formula & symmetry & system & measured & theory & remark & result \\
\hline
MgNaBO3 & C2/c & - & - & PBEsol & - & ΔE_f -2.45 eV/atom \\
strontium cadmium sulfide SrCd4S5 & R-3m & at 6 GPa & - & PBEsol & - & computed minimum vertical band gap 0.784 eV \\
sodium indium chloride Na2InCl3 & P-3m1 & - & - & PET-OMAD-S (machine-learned potential) & - & volume per atom 24.7 Å³/atom \\
C16 NiZr2 & - & -3% strain applied along the [100] axis & unstrained NiZr2 (I4/mcm): volume = 18.47 Å³/atom (diffraction) & PBE & - & volume per atom 18.4 Å³/atom \\
ScGa2AlO6 & R3 & - & - & GW (G₀W₀@PBE) & - & computed E_gap 5.51 eV \\
PdNi2 & Immm & +1.5% uniaxial strain along [001] & - & MEAM (force field) & - & E(ε) − E(0) 1.365 meV/atom; σ_uniaxial (tensile > 0) 2.275 GPa \\
cobalt palladium bromide CoPd5Br2 & - & sheet & - & r²SCAN & - & net spin moment 0.55 Bohr magnetons per atom \\
barium strontium zirconium oxide BaSrZr2O6 & P4/mmm & (001)-plane biaxial strain: +3.6% & - & PET-OMat-S+D3(BJ) (machine-learned potential) & - & E(ε) − E(0) 36.95 meV/atom; average in-plane normal stress (+ tensile, − compressive) 10.44 GPa \\
half-Heusler BiCoHf & - & - & - & MACE-MPA-0 (machine-learned potential) & - & incompressibility 139 GPa \\
tantalum molybdenum sulfide TaMo3S8 & P-6m2 & - & - & rev-vdW-DF2 & - & volume per atom 18.2 Å³/atom \\
ordered GeS1.5Te0.5 & Ima2 & - & - & PBE & - & ΔE_f -0.08 eV/atom \\
europium tin titanium oxide Eu2SnTiO6 & P4/mmm & - & - & HSE06 & - & net spin moment 1.40 Bohr magnetons per atom \\
CdMnTe2 & Cm & - & - & mBJ & - & highest spin moment of any atom 4.149 Bohr magnetons \\
Ag3Cu3Sn2 intermetallic & Pm & - & - & PBEsol & - & a 5.071 Å; b 4.519 Å; lattice constant c 5.616 Å; mass per unit volume 9.703 g cm⁻³; mean nearest-neighbour distance 2.734 Å; conventional unit-cell parameter β 91.56 deg \\
ScSbTe3 & P3m1 & - & - & PBE+D3(BJ) & - & ΔE_f -0.45 eV/atom \\
YNi2Si2 & I4/mmm & on the lattice of YPd2Si2 & - & PBEsol & without LO-TO splitting & maximum zone-center phonon frequency (no LO-TO splitting) 302 cm⁻¹ \\
GaInAsBi & P3m1 & (11-20)-plane biaxial strain: -1% & - & LDA & - & E(ε) − E(0) 1.923 meV/atom; average in-plane normal stress (+ tensile, − compressive) -0.968 GPa \\
ordered In0.5Ga0.5N & P3m1 & (11-20)-plane biaxial strain: +1.5% & - & GFN1-xTB (tight binding) & - & E(ε) − E(0) 3.259 meV/atom; average in-plane normal stress (+ tensile, − compressive) 2.301 GPa \\
Au3CuIn4 & P2/m & - & - & PET-MAD-S 1.6 (machine-learned potential) & doubtful: it relaxed to a cell whose proportions differ from the given one's by over 8% & incompressibility 66 GPa \\
matlockite PbFCl & - & - & - & SCAN & - & orientationally averaged effective hole mass (harmonic average) 1.528 m_0 \\
NbZrCN & Pmm2 & - & - & PET-OMat-S (machine-learned potential) & - & wavenumber of the lowest-lying optical phonon at the Brillouin zone centre (negative if imaginary) 105.6 cm⁻¹ \\
TiMo & Cmmm & at 8 GPa & - & rVV10 & - & computed E_gap 0.00 eV \\
orthorhombic CuSe & - & (001)-plane biaxial strain: +0.8% & unstrained CuSe (P63/mmc): volume = 19.31 Å³/atom (diffraction) & PBEsol & - & volume per atom 19.2 Å³/atom \\
RuCoNi2Si8 & R3m & - & - & r²SCAN & - & volume per atom 13.3 Å³/atom \\